## half-Heusler ErAuSn (F-43m)
SevenNet-0 (machine-learned potential) results
volume: 25.2 Å^3/atom
expt.: volume 24.02 Å³/atom (diffraction)